tetragonal AlAsO₄ [I4̄, tetragonal] (uniaxially strained by -2% along [001]) was studied in HSE06@PBE, where its calculated direct gap E_g,dir equals 6.408 eV.

GaB2As3 [Imm2] was studied in GW (G0W0@PBEsol), where its calculated direct gap E_g,dir equals 1.377 eV.

orthorhombic BN₂Sc [Pmmn, orthorhombic] (using the AlBN₂ cell parameters) was studied in optB88-vdW, where its calculated direct gap E_g,dir equals 1.204 eV.

Experimentally, BaTiO3 (Pm-3m) has a band gap of 3.41 eV (thermal gap from high-temperature equilibrium conductivity (above 600 C), conductivity minimum vs PO2). cubic BaTiO3 [Pm-3m] was studied in TASK, where its calculated direct gap E_g,dir equals 2.616 eV.

vacancy-ordered double perovskite Br₆Rb₂Sn (pressure: 1 GPa) was studied in LAK, where its calculated direct gap E_g,dir equals 1.742 eV.

Measurements on O2Zr (tetragonal, P42/nmc) find a smallest direct gap of 5.87 eV (film, nanostructure, 5 nm layers in Al2O3 nanolaminate, Al2O3 absorption subtracted, optical transmission and reflection). Within GW (G0W0@PBE), tetragonal O₂Zr (ε_biax = +3% in the (110) plane) is found to have a calculated direct gap E_g,dir of 5.423 eV.

Experimentally, O2Si (P42/mnm) has an optical gap of 8.75 eV (single crystal, 290 K, optical absorption threshold). high quartz (O₂Si) was studied in GGA-PBEsol, where its calculated direct gap E_g,dir equals 5.718 eV.

monoclinic Na₂H₃CO₄F [P2₁/m, monoclinic] was studied in r²SCAN, where its calculated direct gap E_g,dir equals 5.982 eV.

Within HSE06@PBE, tetragonal C₃Ge [P4̄m2, tetragonal] is found to have a calculated direct gap E_g,dir of 2.377 eV.

In experiments on unstrained O3Rh2 (III, Pbca), the band gap is 1.2 eV. α-O₃Rh₂ (ε_biax = +0.8% in the (0001) plane) was studied in HSE06@PBE, where its calculated direct gap E_g,dir equals 2.122 eV.

When GaP0.5As0.5 (alloy, F-43m) is measured, the smallest direct gap is 2.04 eV (polycrystal, 1e+17 carriers per cm³, 300 K, electroreflectance). Within GGA-PBEsol, orthorhombic AsGa₂P [Pmn2₁, orthorhombic] (ε_biax = -1% in the (001) plane) is found to have a calculated direct gap E_g,dir of 1.075 eV.

Within HSE06@PBE, rhombohedral AlB₅N₆ [R3, rhombohedral] is found to have a calculated direct gap E_g,dir of 7.046 eV.

YInGa2O6 [R3] was studied in HSE06@PBE, where its calculated direct gap E_g,dir equals 3.852 eV.

trigonal Mg₂SSe [P3m1, trigonal] (uniaxially strained by +1% along [0001]) was studied in PBE0@PBE, where its calculated direct gap E_g,dir equals 4.460 eV.

monoclinic Ge₃N₈Si₃ [C2, monoclinic] (ε_biax = -1.5% in the (001) plane) was studied in HSE06@PBE, where its calculated direct gap E_g,dir equals 4.738 eV.

Within GW (G0W0@PBE), shandite-type Co₃InS₂Sn (ε_biax = +3% in the (112̄0) plane) is found to have a calculated direct gap E_g,dir of 0.560 eV.

Within GGA-PBE, orthorhombic CdHg₂MgTe₄ [Pmm2, orthorhombic] (uniaxially strained by +0.75% along [001]) is found to have a calculated direct gap E_g,dir of 0.171 eV.

Within TASK, monoclinic Mo₃S₆Se₂W [Cm, monoclinic] (pressure: 6 GPa) is found to have a calculated direct gap E_g,dir of 1.614 eV.

trigonal S₅SeSn₃ [P3m1, trigonal] (+2% [112̄0] uniaxial strain, lateral dimensions fixed) was studied in PBE0@PBE, where its calculated direct gap E_g,dir equals 2.488 eV.

In the lab, unstrained SZn (8H, P63mc) shows a band gap of 3.83 eV. Within GGA-PBEsol, 8H-SZn (ε_biax = -1% in the (101̄0) plane) is found to have a calculated direct gap E_g,dir of 2.126 eV.

trigonal AlGaSb₂ [P3m1, trigonal] was studied in GW (G0W0@PBE), where its calculated direct gap E_g,dir equals 0.713 eV.

orthorhombic InO₄P [Pnma, orthorhombic] (uniaxially strained by -2.4% along [010]) was studied in PBE0@PBE, where its calculated direct gap E_g,dir equals 5.926 eV.

When unstrained O2Sn (rutile, P42/mnm) is measured, the band gap is 3.5 eV. Within GW (G0W0@PBE), rutile O₂Sn (uniaxially strained by +3% along [001]) is found to have a calculated direct gap E_g,dir of 2.087 eV.

In experiments on unstrained GaLaO3 (Pnma), the band gap is 4.4 eV. Within PBE+D3, orthorhombic GaLaO₃ [Imma, orthorhombic] (+1.5% [001] uniaxial strain, lateral dimensions fixed) is found to have a calculated direct gap E_g,dir of 3.113 eV.

Within LDA (VWN), trigonal SSeSi [P3m1, trigonal] is found to have a calculated direct gap E_g,dir of 1.338 eV.

As measured, HfO2 (phase not stated) has a smallest direct gap of 5.9 eV. Within GGA-PBE, HfO2 [P42/nmc] is found to have a calculated direct gap E_g,dir of 4.658 eV.

An ultrathin sheet of SSeSn (under an in-plane biaxial strain of -1.6%) was studied in r2SCAN+rVV10, where its calculated direct gap E_g,dir equals 1.724 eV.

monoclinic AsB₃GaN₃ [Cm, monoclinic] (pressure: 3 GPa) was studied in HSE06@PBE, where its calculated direct gap E_g,dir equals 1.227 eV.

Within HSE06@PBE, monoclinic HfO₆Zr₂ [C2, monoclinic] (uniaxially strained by -1% along [001]) is found to have a calculated direct gap E_g,dir of 6.175 eV.

As measured, PbHfO3 (perovskite, Pbam) at ambient pressure has a band gap of 3.4 eV (optical measurement). Within WC, cubic PbHfO3 [Pm-3m] (at 4 GPa, started as Pmmm) is found to have a calculated direct gap E_g,dir of 2.394 eV.

Within HSE06@PBE, rhombohedral KNbO₃ (+1.6% biaxial (0001) strain at constant perpendicular cell length) is found to have a calculated direct gap E_g,dir of 5.412 eV.

Within HSE06@PBE, orthorhombic AlInN₃Y [Imm2, orthorhombic] is found to have a calculated direct gap E_g,dir of 2.253 eV.